Q: What does DFT (PBEsol) give for an AlGa₂NAs₂(100) slab (I4̄m2) (7.5 Å film)?
A: The workfunction is 4.8 eV.

Task: estimate the DFT (PBE) result for a VTiHfN₃(112̄0) slab (P3m1) (7.7 Å film) (remark: doubtful).
Answer: mean distance to the closest neighbouring atom 2.015 Å, slab thickness d between the centres of the outermost atoms 6.270 Å and shortest interatomic contact 1.905 Å

Q: What does DFT (PBE) give for the (11-20) surface of wurtzite InAs (P63mc) (6.5 Å film)?
A: The ionization potential (IP) is 5.2 eV.
In experiments on InAs (F-43m), the ionisation energy is 5.3 eV (photoemission threshold).

Task: estimate the DFT (PBEsol) result for a NiTiSi₄(112̄0) slab (R3̄m) (3.6 Å film).
Answer: mean distance to the closest neighbouring atom 2.299 Å, slab thickness d between the centres of the outermost atoms 2.111 Å and shortest interatomic contact 2.235 Å

Task: estimate the DFT (PBE) result for a FeTeS(001) slab (P2₁/c) (8.9 Å film) (remark: doubtful).
Answer: workfunction 4.6 eV

Q: What does DFT (PBE) give for CdZnV2O7 (C2) (remark: doubtful)?
A: The hole effective mass (harmonic mean over directions) is 3.081 mₑ.

Task: estimate the DFT (LDA) result for a neutral Si vacancy (site 3 of 5) in SnSi5 (P21/m) (24-atom cell, Sn-rich) (remark: doubtful: it includes the strain energy of another functional's geometry).
Answer: ΔEf 2.6 eV

Task: estimate the HSE06+D3(BJ) result for AlGaO₃ (R3̄).
Answer: calculated band gap 5.6 eV
In the lab, AlGaO3 (alloy, R-3c) shows a band gap of 6.45 eV (film, XPS energy-loss onset).

Q: What does rev-vdW-DF2 give for Cl substituting for Se (site 3 of 4) in NbMo3Se8 (Pmm2) (1 in 16)?
A: The average DOS within approximately ±0.4 eV of the Fermi level is 0.402 states/eV per atom.

Task: estimate the DFT (PBEsol) result for a neutral Zn vacancy in ZnMg₂O₃ (Cc) (36-atom cell, from the pure elements).
Answer: ΔEf 6.3 eV

Q: What does PBE+D3(BJ) give for vulcanite (CuTe) (Pmmn)?
A: The formation energy per atom is 0.0 eV/atom.
In the lab, it shows a formation enthalpy of -0.1202 eV/atom (powder, 298 K, high-speed emf).

Q: What does DFT (LDA) give for a Te-for-S substitution in SnHfSSe₃ (P3m1) (1 in 4) (remark: doubtful: it includes the strain energy of another functional's geometry)?
A: The substitutional energy is 0.9 eV.

Q: What does r2SCAN+rVV10 give for a nanosheet of 1T-SnSe₂ (4 layers)?
A: The hole effective mass (harmonic mean over directions) is 0.387 mₑ.

Task: estimate the DFT (PBEsol) result for ZrHfO₄ (Pc).
Answer: mean separation ⟨d⟩ between zirconium and its 7 closest neighbors 2.155 Å and mean separation ⟨d⟩ between hafnium and its 7 closest neighbors 2.142 Å

Q: What does hybrid DFT (HSE06) give for a nanosheet of Sb₂SeTe₂ (R3m) (1 layer)?
A: The calculated direct band gap is 1.175 eV.
In experiments on bulk Sb2SeTe2 (R-3m), the band gap is 0.34 eV (296 K, optical transmission).

Task: estimate the DFT (r2SCAN) result for a Te-for-As substitution in c-BAs (12.5% Te).
Answer: unit-cell edge length a 4.849 Å, average bond length at the dopant site (4 nearest neighbors) 2.221 Å and relative change in mean atomic volume 3.940 %